Computed values

Ti₂GeO₆ (space group P4₂/mnm) by r²SCAN → cell length a 4.534 angstrom, unit-cell edge length c 8.806 angstrom
Ag2GeS3 (space group Cmc21) by r²SCAN → cell length a 11.82 angstrom, lattice constant b 7.041 angstrom, unit-cell edge length c 6.449 angstrom [experimental value: a = 11.79, b = 7.075, c = 6.342 Å (powder XRD refinement, on the paper's own axes)]
magnesium tin zinc oxide (MgSn₂ZnO₄) (space group Pm), nitrogen substitutional on oxygen (NO) (site 1 of 4), 1 out of 16 by r2SCAN+D3(BJ) → cell length a 4.054 angstrom, lattice constant b 4.032 angstrom, unit-cell edge length c 6.981 angstrom, average nearest-neighbor distance at the 4-coordinate dopant site 2.128 angstrom, ΔV_atom/V_atom 0.179 %
L12 NbRu₃ (space group Pm3̄m) by r²SCAN → cell length a 3.871 angstrom, D_calc 11.34 g/cc, mean nearest-neighbour distance 2.737 angstrom, average distance from Nb to its 12 nearest neighbors 2.737 angstrom
barium lanthanum tantalum oxide (Ba₂LaTaO₆) (space group R3̄), lead substitutional on tantalum (PbTa), 1 out of 4 by r²SCAN → cell length a 6.184 angstrom, unit-cell edge length c 14.88 angstrom, average nearest-neighbor distance at the 6-coordinate dopant site 2.141 angstrom, ΔV_atom/V_atom 1.444 %
RhTe6Cl3 (space group R-3c) by r2SCAN+D3(BJ) → cell length a 14.40 angstrom, unit-cell edge length c 9.705 angstrom [experimental value: a = 14.248 Å (single crystal, 293 K, single-crystal X-ray diffraction)]
Sr₂ZnO₂I₂ (space group I4/mmm) by HSE06+D3 → cell length a 4.122 angstrom, unit-cell edge length c 19.76 angstrom, D_calc 5.208 g/cc, mean nearest-neighbour distance 2.565 angstrom, average interlayer spacing 9.880 angstrom
W-Co-Pt compound WCo₂Pt (space group I4̄m2) by r²SCAN → cell length a 3.708 angstrom, unit-cell edge length c 7.576 angstrom, D_calc 15.84 g/cc, mean nearest-neighbour distance 2.622 angstrom, minimum interatomic distance 2.622 angstrom
lanthanum tin oxide (La₂SnO₅) (space group Pbam), hydrogen substitutional on oxygen (HO) (next to 4 La), 1 out of 20 by r²SCAN → cell length a 6.534 angstrom, lattice constant b 9.743 angstrom, unit-cell edge length c 3.418 angstrom, average nearest-neighbor distance at the 4-coordinate dopant site 2.433 angstrom, ΔV_atom/V_atom -0.144 %
Ga₃AlTeSe₃ (space group P3m1) by r2SCAN+D3(BJ) → cell length a 3.836 angstrom, unit-cell edge length c 32.78 angstrom
Sr3Lu4O9 (space group R3) by r²SCAN → cell length a 5.861 angstrom, unit-cell edge length c 24.70 angstrom
Hf-In compound Hf₅In₃ (space group P6₃/mcm), tantalum substitutional on hafnium (TaHf) (8-fold site), 1 out of 20 by r²SCAN → cell length a 8.393 angstrom, unit-cell edge length c 5.751 angstrom, average nearest-neighbor distance at the 8-coordinate dopant site 2.897 angstrom, ΔV_atom/V_atom -0.782 %
Sr-Mg-La-In compound SrMgLaIn, (110) thin film, ca. 14 Å thick by PBEsol → cell length a 5.574 angstrom, lattice constant b 8.154 angstrom, mean nearest-neighbour distance 3.326 angstrom, out-of-plane distance between the outermost atoms 11.58 angstrom
cadmium mercury zinc selenide (Cd₃Hg₃Zn₂Se₈) (space group Cmm2) by r²SCAN → cell length a 8.535 angstrom, lattice constant b 8.538 angstrom, unit-cell edge length c 12.04 angstrom
Ir-Al compound IrAl₅ (space group I4/mcm) by r²SCAN → cell length a 6.420 angstrom, unit-cell edge length c 9.660 angstrom
copper aluminum oxide (CuAl₂O₄) (space group I4₁/amd), beryllium substitutional on aluminum (BeAl), 1 out of 8 by PBEsol → cell length a 5.699 angstrom, unit-cell edge length c 7.957 angstrom, average nearest-neighbor distance at the 6-coordinate dopant site 1.875 angstrom, ΔV_atom/V_atom -2.002 %
niobium indium gallium boride (Nb₄InGaB₂) (space group P6̄m2), lead substitutional on indium (PbIn), 1 out of 4 by r²SCAN → cell length a 3.225 angstrom, unit-cell edge length c 14.10 angstrom, average nearest-neighbor distance at the 12-coordinate dopant site 3.139 angstrom, ΔV_atom/V_atom 0.221 %
chalcopyrite ZnSiP₂ (space group I4̄2d), manganese substitutional on silicon (MnSi), 1 out of 10 by r²SCAN → cell length a 5.352 angstrom, unit-cell edge length c 10.60 angstrom, average nearest-neighbor distance at the 4-coordinate dopant site 2.308 angstrom, ΔV_atom/V_atom 0.346 %
scandium copper silicide (ScCu₂Si) (space group Cmcm) by r²SCAN → cell length a 3.848 angstrom, lattice constant b 9.475 angstrom, unit-cell edge length c 6.356 angstrom
HfZrCS (space group R3m) by r²SCAN → cell length a 3.387 angstrom, unit-cell edge length c 18.33 angstrom
Sr2Zn3As2O2 (space group I4/mmm) by HSE06 → cell length a 4.100 angstrom, unit-cell edge length c 19.03 angstrom, D_calc 5.742 g/cc, mean nearest-neighbour distance 2.401 angstrom, minimum interatomic distance 2.050 angstrom [experimental value: a = 4.095 Å]
K₂PtC₆N₆ (space group P3̄1m), boron substitutional on carbon (BC), 1 out of 18 by PBEsol → cell length a 7.401 angstrom, unit-cell edge length c 6.753 angstrom, mean separation between the doped site and its nearest neighbour (NN) 1.326 angstrom, ΔV_atom/V_atom 0.575 %
magnesium scandium selenide (MgScSe₂) (space group R3m), phosphorus substitutional on selenium (PSe) (site 1 of 2), 1 out of 14 by r²SCAN → cell length a 3.775 angstrom, unit-cell edge length c 19.98 angstrom, average nearest-neighbor distance at the 6-coordinate dopant site 2.629 angstrom, ΔV_atom/V_atom -0.177 %
MgAl2O4 spinel (space group Fd-3m), Cu substituting for Mg, 12.5% Cu by r²SCAN → cell length a 8.084 angstrom, average nearest-neighbor distance at the 4-coordinate dopant site 1.949 angstrom, ΔV_atom/V_atom -0.014 %